Formula  Space group  Case  Functional  Remark  Result  experiment
MnSnO3  R32  -  rigid-ion Morse (force field)  not the ground state  compression modulus 145 GPa  MnSnO3 (perovskite, Pnma): bulk modulus = 196 GPa (high-pressure phase, extrapolated to zero pressure, diamond-anvil powder XRD)
Ba2TiSnO6  P4mm  -  RPBE  doubtful: it includes the strain energy of another functional's geometry  ΔE$_{f}$ -2.37 eV per atom  -
(11$\bar{2}$0)-oriented Li$_{3}$Ga$_{2}$ surface  #166  d$_{slab}$ = 8.7 Å  PBEsol  -  electron work function 3.81 eV  -
(100)-oriented ordered Hf$_{0.5}$Ti$_{0.5}$Si surface  #31  d$_{slab}$ = 7.4 Å  PW91  -  DOS near E$_{F}$ (about ±0.2 eV) 0.606 states/eV per atom  -
Hf3ZrO8  I-42m  neutral Hf vacancy (site 2 of 2), 24-atom cell, from the pure elements  LDA  doubtful: it includes the strain energy of another functional's geometry  formation enthalpy 17.46 eV  -
(11$\bar{2}$0)-oriented Al$_{2}$CTe surface  #160  d$_{slab}$ = 5.4 Å  PBEsol  -  valence band maximum below the vacuum level 4.39 eV  -
(11$\bar{2}$0)-oriented CdHgSTe surface  #156  d$_{slab}$ = 4.4 Å  r2SCAN+D3(BJ)  -  EA 3.61 eV  -
In$_{3}$GaSe$_{3}$S  #156  Si atom occupying a Ga lattice site, substitution level 1/4  SevenNet-l3i5 (machine-learned potential)  doubtful: it includes the strain energy of another functional's geometry  substitution energy 0.92 eV  -
AlIn5N2As3Sb  P1  -  PET-MAD-S 1.6 (machine-learned potential)  -  shear modulus (VRH average) 31.04 GPa; VRH Young's modulus 81.24 GPa; largest normal-mode wavenumber at the simulation cell's Brillouin-zone center 655.2 1/cm; isotropic Poisson ratio (VRH) 0.309; polycrystalline longitudinal elastic wave velocity v$_{l}$ 4.400 km/s; v$_{t}$ (polycrystal) 2.314 km/s  -
Ni  #139  (001) biaxial strain, ε$_{∥}$ = +1.5%  PBE  -  DOS near E$_{F}$ (about ±0.4 eV) 1.554 states/eV per atom; spin polarisation near the Fermi level -69.40 %; largest local magnetic moment (spin contribution) 0.661 μ_B  unstrained Ni (Fm-3m): ordered moment = 0.6 μB (for Ni, reduced to saturation at 0 K)
(11$\bar{2}$0)-oriented ordered Si$_{0.5}$Ge$_{0.25}$Sn$_{0.25}$ surface  #156  slab thickness 8.1 Å, H-passivated  PBE  doubtful: it includes the strain energy of another functional's geometry  surface formation energy with respect to the bulk and H$_{2}$ molecules 0.101 J m⁻²  -
ScBi$_{2}$SbTe$_{6}$  #8  -  PBE+D3(BJ)  -  average layer-to-layer distance 10.06 Å  -
La$_{4}$InSnGe$_{4}$  #83  neutral vacant La site, 30-atom supercell, referenced to the pure elements  SevenNet-l3i5 (machine-learned potential)  -  formation enthalpy 2.84 eV  -
Hf$_{2}$Ta$_{3}$NbC$_{6}$  #6  -  optB88-vdW  -  DOS near E$_{F}$ (about ±0.4 eV) 0.288 states/eV per atom  -
K$_{6}$MnO$_{4}$  #186  In atom occupying a Mn lattice site, substitution level 1/4  r2SCAN+rVV10  doubtful: the moment doesn't fit the electron count, so bands are partly filled on this k-mesh  net spin magnetization integrated over the cell 14.22 μ_B; largest local magnetic moment (spin contribution) 3.784 μ_B  -
SrHfRu2Si2  P4mm  neutral Ru-on-Hf antisite, 24-atom cell, from the pure elements  revPBE  doubtful: it includes the strain energy of another functional's geometry  formation enthalpy 1.99 eV  -
Na2MgSiO4  Pc  -  HSE06@PBE  -  calculated largest eigenvalue gap in the neighborhood of the Fermi level 5.415 eV; calculated energy gap between occupied and unoccupied states 5.415 eV  -
MgCd$_{2}$ZnSO$_{3}$  #6  -  MACE-MPA-0 (machine-learned potential)  -  v$_{t}$ (polycrystal) 1.917 km/s; θ$_{D}$ from elastic constants 248.7 K  -
(001)-oriented Ta$_{2}$CrSi$_{6}$ surface  #21  d$_{slab}$ = 6.5 Å  r2SCAN+rVV10  doubtful  calculated band gap 0.00 eV  -
Al2CS  R3m  P substituting for C, under -2% of biaxial strain in the (0001) plane (on the ordered crystal's own axes), 1 in 7  r2SCAN  -  calculated largest eigenvalue gap in the neighborhood of the Fermi level 1.047 eV; calculated energy gap between occupied and unoccupied states 0.000 eV  -
SnGe$_{2}$S$_{4}$O$_{2}$  #1  -  MACE-MPA-0+D3(BJ) (machine-learned potential)  -  v$_{t}$ (polycrystal) 2.005 km/s; θ$_{D}$ from elastic constants 240.5 K  -
RbMg$_{2}$AsSe  #119  neutral interstitial Rb, biaxial ε$_{∥}$ = -1%, (001) plane in the ordered lattice's basis, cell size 25 atoms, μ$_{i}$ at pure-element values  MACE-MPA-0 (machine-learned potential)  -  formation enthalpy -0.07 eV  -
TaWCo$_{6}$  #187  (0001) biaxial strain, ε$_{∥}$ = +0.75%  PBE  -  DOS near E$_{F}$ (about ±0.4 eV) 0.890 states/eV per atom  -
(110)-oriented zinc blende InP surface  -  d$_{slab}$ = 12.5 Å  LDA  -  EA 4.07 eV  electron affinity = 4.4 eV ((110) face, derived from the photoelectric threshold)
SnGeSi  C2/m  (001) surface, 16.0 Å film, hydrogen-capped  PBEsol  -  DOS near E$_{F}$ (about ±0.2 eV) 0.037 states/eV per atom  -
(11$\bar{2}$0)-oriented AlCu surface  #166  d$_{slab}$ = 8.3 Å  PBEsol  -  surface energy σ 1.36 J m⁻²  -
WSSe  #164  ultrathin sheet, layer count 2  PBE+D3(BJ)  -  orientationally averaged effective hole mass (harmonic average) 0.721 m0  -
(111)-oriented NaTh$_{3}$ surface  #221  d$_{slab}$ = 11.4 Å  r2SCAN+SOC  doubtful  DOS near E$_{F}$ (about ±0.2 eV) 1.275 states/eV per atom  -
MgZnSSe  P3m1  (11-20) surface, 10.1 Å film  SCAN  -  EA 3.43 eV  -
MgTe  -  (11-20) film, about 9 Å thick, with Se for the outermost Te  PW91  -  valence band maximum below the vacuum level 6.03 eV  -
YScAl$_{2}$N$_{4}$  #47  -  r2SCAN  -  V/N 11.0 Å³/atom  -
(001)-oriented Ir$_{2}$SbAsS$_{2}$ surface  #4  d$_{slab}$ = 17.7 Å  PBE  doubtful: it includes the strain energy of another functional's geometry  surface energy σ 1.14 J m⁻²  -